Calculated properties

Crystal, Symmetry, System, experiment, Functional, Average volume per atom [Å³/atom]
Mn2ZrTiO6, "R3, rhombohedral", -, -, DFT (PBEsol), 11.2
CaAg4Sb2, "R-3m, rhombohedral", -, -, DFT (PBE), 22.7
AsSbSe2Te, "R3m, rhombohedral", -, -, DFT-LDA, 24.8
Pt2GeSi, Pmc21, -, -, PET-OMat-S (machine-learned potential), 16.1
MgZn2S3, "P3m1, trigonal", biaxially strained by +1% in the (0001) plane, -, PET-OMAD-S+D3(BJ) (machine-learned potential), 19.9
ordered Zr0.5Ti0.5Se2, "P-4m2, tetragonal", -, Zr0.5Ti0.5Se2 (P2/m): volume 23.13 Å³/atom (diffraction), PET-MAD-S 1.6 (machine-learned potential), 23.2
Pb2ScNbO6, "Amm2, orthorhombic", -, -, DFT (PBEsol), 13.7
SnGe5Se6, "Pm, monoclinic", biaxially strained by +0.5% in the (001) plane, -, DFT (PBEsol), 23.0
Al4N3Sb, P3m1, at 2 GPa, -, DFT-LDA, 13.5
L12 PtAu3, Pm-3m, -1% uniaxial strain along [111], -, r2SCAN meta-GGA, 16.9
CdCrBO4, "Ccc2, orthorhombic", -, -, PBE+U, 13.6
Cd2STe, R3m, -, -, SevenNet-l3i5 (machine-learned potential), 31.0
VNbC2, "R-3m, rhombohedral", -, -, DFT (PBEsol), 10.0
MoSiC2, "P3m1, trigonal", biaxially strained by +3% in the (10-10) plane, -, DFT (PBEsol), 11.9
NbCo6Ge4Si2, "P-6m2, hexagonal", -, -, AM05, 12.1
ordered W0.25Mo0.75Ru3, "Pmm2, orthorhombic", uniaxial strain ε = -2% along [001], -, DFT (PBEsol), 13.7